Simulation summary

crystal  symmetry  case  method  remark  result  measured
SrRhGeSi2  I4mm, tetragonal  -  SCAN+rVV10  -  energy of formation -0.67 eV/atom  -
BaTiP2S8  P-3, trigonal  (0001) in-plane biaxial strain of +3%  r2SCAN+D3(BJ)-ATM  doubtful  mean electronic relative permittivity 8.671; long-wavelength refractive index (mean over directions) 2.945  -
brookite titanium(IV) oxide  Pbca, orthorhombic  -  r2SCAN  -  lattice constant a 5.131 Å; lattice constant b 9.191 Å; lattice constant c 5.456 Å; density 4.124 g/cm³; mean distance to the nearest neighbour 1.877 Å; shortest distance from O to its first shell of neighbours 1.857 Å  a = 9.19 Å (oP24, on the paper's own axes), density = 4.17 g/cm³ (brookite, given as relative density)
Hf5Ga2C3  R-3m, rhombohedral  -  r2SCAN  -  lowest optical phonon at the zone centre (negative if imaginary) 48.66 cm⁻¹  -
LaSeO3Cl  P21/m  -  r2SCAN+D4  -  lowest optical phonon at the zone centre (negative if imaginary) 35.14 cm⁻¹; mean electronic relative permittivity 2.890; long-wavelength refractive index (mean over directions) 1.700  -
wurtzite MgSe  P63mc  -1% biaxial strain in the (0001) plane  PBEsol  -  lowest optical phonon at the zone centre (negative if imaginary) 51.85 cm⁻¹; mean electronic relative permittivity 4.754; long-wavelength refractive index (mean over directions) 2.180; birefringence (extraordinary less ordinary index) 0.029  unstrained MgSe (phase not stated): refractive index = 2.44 (at 589 nm); unstrained MgSe (rock salt, Fm-3m): electronic permittivity = 5.9
CaZrBi2  R-3m, rhombohedral  -1.2% axial strain in the [1-100] direction  PBEsol  -  volume 28.8 Å³/atom  -
Ti2NbAl5  Pmm2, orthorhombic  -  MACE-MPA-0 (machine-learned potential)  -  energy of formation -0.39 eV/atom  -
LaY3O6  R3, rhombohedral  -  PBEsol  -  volume 14.9 Å³/atom  -
elemental sodium  Im-3m, cubic  (111) in-plane biaxial strain of -2.25%  PBEsol  doubtful: the k-mesh, or the interpolation on it, may be too coarse  volume 35.3 Å³/atom  unstrained Na (Im-3m): volume = 37.71 Å³/atom (5 K, diffraction)
Na2AgP  Cmcm, orthorhombic  -  PBEsol  doubtful  mean electron mass 0.25 m_e  -
Ba2LaTaO6  R-3, rhombohedral  (10-10) in-plane biaxial strain of -1.2%  HSE06  -  theoretical smallest direct gap 5.268 eV; energy relative to the unstrained cell 2.058 meV/atom; mean in-plane stress, positive in tension -2.020 GPa  -
Al2S2Te  I41md  -  PBEsol  doubtful: two programs disagree under PBEsol  volume 24.8 Å³/atom  -
MgCu2SnSe3Te  Cm  -  r2SCAN  doubtful: the gap is so narrow that the bands may be inverted  hole mass (harmonic mean over directions) 0.178 m_e  -
chalcopyrite cadmium germanium diphosphide  I-42d, tetragonal  (110) in-plane biaxial strain of -1%  MACE-MPA-0 (machine-learned potential)  -  energy relative to the unstrained cell 1.461 meV/atom; mean in-plane stress, positive in tension -1.009 GPa  -
SrSnWO6  P312, trigonal  -  r2SCAN  without LO-TO splitting  top optical phonon 782 cm-1  -